Crystal  Symmetry  Case  Theory  Remark  Result  measured
rhombohedral BBe2H2KO3  R32  -  SevenNet-l3i5 (machine-learned potential)  -  shear modulus (Hill average) 35.81 GPa; Young's modulus (Hill average) 89.04 GPa; elastic constant C11 210.8 GPa; elastic constant C12 65.16 GPa; elastic constant C13 20.00 GPa; elastic constant C33 44.65 GPa  -
Rh2InGe3  Fmm2  -  PET-MAD-S 1.6 (machine-learned potential)  -  shear modulus (Hill average) 45.28 GPa; Young's modulus (Hill average) 121.4 GPa  -
wurtzite CSn  P6_3mc  -  DFT-PBEsol  -  shear modulus (Hill average) 90.66 GPa; Young's modulus (Hill average) 222.8 GPa; elastic constant C11 270.8 GPa; elastic constant C12 84.24 GPa; elastic constant C13 54.96 GPa  -
trigonal AlAsPTl  P3m1  -  MACE-MPA-0 (machine-learned potential)  -  shear modulus (Hill average) 23.01 GPa; Young's modulus (Hill average) 61.65 GPa; elastic constant C11 98.72 GPa; elastic constant C12 50.19 GPa; elastic constant C13 42.79 GPa; elastic constant C33 106.9 GPa  -
monoclinic YSc3InN5 (yttrium scandium indium nitride)  Cm  -  PET-OMAD-S (machine-learned potential)  -  shear modulus (Hill average) 119.3 GPa; Young's modulus (Hill average) 294.3 GPa  -
trigonal Al2AsP  P3m1  -  PET-OMat-S+D3(BJ) (machine-learned potential)  -  shear modulus (Hill average) 42.16 GPa; Young's modulus (Hill average) 107.6 GPa; elastic constant C11 141.5 GPa; elastic constant C12 58.02 GPa; elastic constant C13 38.92 GPa; elastic constant C33 164.4 GPa  -
B4 MgO  -  -  PET-MAD-S 1.6 (machine-learned potential)  -  shear modulus (Hill average) 44.08 GPa; Young's modulus (Hill average) 117.2 GPa; energy relative to the rocksalt structure 113.6 meV/atom  MgO (cubic, Fm-3m): Young's modulus 320 GPa; MgO (rock salt, Fm-3m): shear modulus 130.3 GPa (single crystal, 300 K, Brillouin light scattering with XRD)
tetragonal AsMn2Na2Sb  P4mm  -  PET-OMat-S (machine-learned potential)  doubtful: it relaxed to a cell whose proportions differ from the given one's by over 8%  shear modulus (Hill average) 16.17 GPa; Young's modulus (Hill average) 42.50 GPa; Poisson's ratio (Hill average) 0.315; longitudinal speed of sound in a polycrystal 3.523 km/s; transverse speed of sound in a polycrystal 1.833 km/s; elastic Debye temperature 223.9 K  -
hexagonal MgHfInC (magnesium hafnium indium carbide)  P-6m2  -  SevenNet-l3i5 (machine-learned potential)  -  shear modulus (Hill average) 32.01 GPa; Young's modulus (Hill average) 83.68 GPa; elastic constant C11 156.5 GPa; elastic constant C12 56.73 GPa; elastic constant C13 33.85 GPa; elastic constant C33 107.0 GPa  -
rhombohedral Cd4ZnO5 (cadmium zinc oxide)  R-3m  -  SevenNet-0 (machine-learned potential)  -  shear modulus (Hill average) 37.30 GPa; Young's modulus (Hill average) 102.9 GPa; elastic constant C11 188.7 GPa; elastic constant C12 125.4 GPa; elastic constant C13 109.9 GPa; elastic constant C33 214.1 GPa  -
hexagonal In2SSe  P-6m2  -  SevenNet-l3i5+D3(BJ) (machine-learned potential)  -  shear modulus (Hill average) 12.75 GPa; Young's modulus (Hill average) 33.99 GPa; elastic constant C11 68.39 GPa; elastic constant C12 35.39 GPa; elastic constant C13 16.31 GPa; elastic constant C33 46.31 GPa  -
B1 AlN  -  -  MACE-MPA-0 (machine-learned potential)  -  shear modulus (Hill average) 222.4 GPa; Young's modulus (Hill average) 514.0 GPa; elastic constant C11 445.2 GPa; elastic constant C12 150.5 GPa; elastic constant C44 293.1 GPa; Poisson's ratio (Hill average) 0.156  AlN (P63mc): shear modulus 130 GPa (polycrystal, ultrasonic), Poisson's ratio 0.25 (ceramic, 298 K); AlN (wurtzite, P63mc): Young's modulus 300 GPa (ceramic)
orthorhombic Fe2PtNi intermetallic  Pmm2  -  PET-OMat-S (machine-learned potential)  -  shear modulus (Hill average) 79.76 GPa; Young's modulus (Hill average) 205.0 GPa; Poisson's ratio (Hill average) 0.285; longitudinal speed of sound in a polycrystal 4.704 km/s; transverse speed of sound in a polycrystal 2.579 km/s; elastic Debye temperature 367.4 K  -
tetragonal BN2Sc  P4/mmm  -  PET-MAD-S 1.6 (machine-learned potential)  -  shear modulus (Hill average) 136.2 GPa; Young's modulus (Hill average) 336.4 GPa; elastic constant C11 463.4 GPa; elastic constant C12 43.00 GPa; elastic constant C13 130.9 GPa; elastic constant C33 364.6 GPa  -
hcp Sc  P6_3/mmc  -  MACE-MPA-0 (machine-learned potential)  -  shear modulus (Hill average) 28.41 GPa; Young's modulus (Hill average) 68.74 GPa; elastic constant C11 72.14 GPa; elastic constant C12 13.44 GPa; elastic constant C13 25.21 GPa; elastic constant C33 87.92 GPa  shear modulus 29.1 GPa (CRC handbook value), Young's modulus 75.5 GPa (hcp), C11 99.3 GPa (hcp, single crystal, 298 K), C12 39.7 GPa (hexagonal, single crystal, 298 K), C13 29.4 GPa (single crystal), C33 105.1 GPa (α, close-packed hexagonal, single crystal, 300 K)
monoclinic InGa2AlSb4 (indium gallium aluminum antimonide)  Cm  -  PET-MAD-S 1.6 (machine-learned potential)  -  shear modulus (Hill average) 26.50 GPa; Young's modulus (Hill average) 66.94 GPa  -
rhombohedral Sc2InAl2N5 (scandium indium aluminum nitride)  R-3m  -  PET-MAD-S 1.6 (machine-learned potential)  -  shear modulus (Hill average) 151.9 GPa; Young's modulus (Hill average) 370.9 GPa; elastic constant C11 439.7 GPa; elastic constant C12 130.3 GPa; elastic constant C13 89.29 GPa; elastic constant C33 491.9 GPa  -
cubic CoPtNi6 intermetallic  Fm-3m  -  EAM (force field)  -  shear modulus (Hill average) 76.13 GPa; Young's modulus (Hill average) 202.5 GPa; elastic constant C11 253.9 GPa; elastic constant C12 170.6 GPa; elastic constant C44 113.9 GPa; Poisson's ratio (Hill average) 0.330  -
trigonal In2GaTe3 (indium gallium telluride)  P-3m1  -  PET-OMAD-S (machine-learned potential)  -  shear modulus (Hill average) 18.69 GPa; Young's modulus (Hill average) 49.49 GPa; elastic constant C11 70.35 GPa; elastic constant C12 32.58 GPa; elastic constant C13 36.61 GPa; elastic constant C33 68.83 GPa  -
rhombohedral Mg4Zn3O7 (magnesium zinc oxide)  R-3m  R-3m order with 43% unlike pairs  rigid-ion Morse (force field)  -  shear modulus (Hill average) 105.8 GPa; Young's modulus (Hill average) 264.8 GPa; energy relative to the R3m order -0.135 meV/atom; Poisson's ratio (Hill average) 0.251; longitudinal speed of sound in a polycrystal 7.856 km/s; transverse speed of sound in a polycrystal 4.529 km/s  -
δ-HfN  -  -  DFT-PBEsol  doubtful  shear modulus (Hill average) 172.6 GPa; elastic constant C11 656.1 GPa; Poisson's ratio (Hill average) 0.254; longitudinal speed of sound in a polycrystal 6.090 km/s; transverse speed of sound in a polycrystal 3.496 km/s; elastic Debye temperature 514.9 K  shear modulus 202 GPa (cubic), C11 679 GPa (rock salt), Poisson's ratio 0.28 (sound velocity), Debye temperature 421 K (calorimetric)
orthorhombic SrInGa intermetallic  Pnma  -  MACE-MPA-0 (machine-learned potential)  -  shear modulus (Hill average) 20.83 GPa; Young's modulus (Hill average) 52.17 GPa  -
ε-Cu3Sn  Pmmn  -  MACE-MPA-0 (machine-learned potential)  -  shear modulus (Hill average) 35.51 GPa; Young's modulus (Hill average) 96.01 GPa; Poisson's ratio (Hill average) 0.352; longitudinal speed of sound in a polycrystal 4.180 km/s; transverse speed of sound in a polycrystal 1.997 km/s; elastic Debye temperature 274.7 K  shear modulus 41.69 GPa (293 K, from Young's modulus and Poisson's ratio measured in compression), Young's modulus 108.3 GPa (293 K, static compression test), Poisson's ratio 0.33 (orthorhombic Cu3Ti type)
tetragonal ErTaO4 (erbium tantalum oxide)  I-4m2  -  MACE-MPA-0 (machine-learned potential)  -  shear modulus (Hill average) 49.20 GPa; Young's modulus (Hill average) 134.4 GPa; elastic constant C11 310.4 GPa; elastic constant C12 97.29 GPa; elastic constant C13 124.2 GPa; elastic constant C33 210.3 GPa  -
Ga4PAs3  Amm2  on the lattice of Al4PAs3  SevenNet-0 (machine-learned potential)  -  shear modulus (Hill average) 28.40 GPa; Young's modulus (Hill average) 74.45 GPa; Poisson's ratio (Hill average) 0.311; longitudinal speed of sound in a polycrystal 4.609 km/s; transverse speed of sound in a polycrystal 2.415 km/s; elastic Debye temperature 283.6 K  -
orthorhombic NbO8SiZr2  Cmmm  -  MACE-MPA-0 (machine-learned potential)  -  shear modulus (Hill average) 88.59 GPa; Young's modulus (Hill average) 231.6 GPa  -
rhombohedral CoCdZn4O6 (cobalt cadmium zinc oxide)  R3  -  CHGNet 0.3.0 (machine-learned potential)  -  shear modulus (Hill average) 25.96 GPa; Young's modulus (Hill average) 72.02 GPa; elastic constant C11 147.6 GPa; elastic constant C12 97.65 GPa; elastic constant C13 83.49 GPa; elastic constant C33 136.6 GPa  -
monoclinic Ti3NbSi8 (titanium niobium silicide)  Cm  -  PET-OMat-S (machine-learned potential)  -  shear modulus (Hill average) 90.54 GPa; Young's modulus (Hill average) 222.3 GPa  -
TiNbCSi  R3m  -  PET-OMat-S (machine-learned potential)  -  shear modulus (Hill average) 47.58 GPa; Young's modulus (Hill average) 130.2 GPa; elastic constant C11 245.9 GPa; elastic constant C12 107.6 GPa; elastic constant C13 125.9 GPa; elastic constant C33 277.3 GPa  -
trigonal Mn2Co5Pt3 intermetallic  P3m1  -  PET-OMat-S (machine-learned potential)  -  shear modulus (Hill average) 67.35 GPa; Young's modulus (Hill average) 179.5 GPa; elastic constant C11 327.3 GPa; elastic constant C12 99.43 GPa; elastic constant C13 107.8 GPa; elastic constant C33 324.3 GPa  -
cubic B3InN4  P-43m  -  MACE-MPA-0 (machine-learned potential)  -  shear modulus (Hill average) 99.16 GPa; Young's modulus (Hill average) 260.0 GPa; elastic constant C11 369.3 GPa; elastic constant C12 159.6 GPa; elastic constant C44 95.55 GPa; Poisson's ratio (Hill average) 0.311  -
tetragonal Hg3SSe2  I-4m2  -  SevenNet-0 (machine-learned potential)  -  shear modulus (Hill average) 9.95 GPa; Young's modulus (Hill average) 27.74 GPa; elastic constant C11 61.29 GPa; elastic constant C12 29.94 GPa; elastic constant C13 39.59 GPa; elastic constant C33 51.18 GPa  -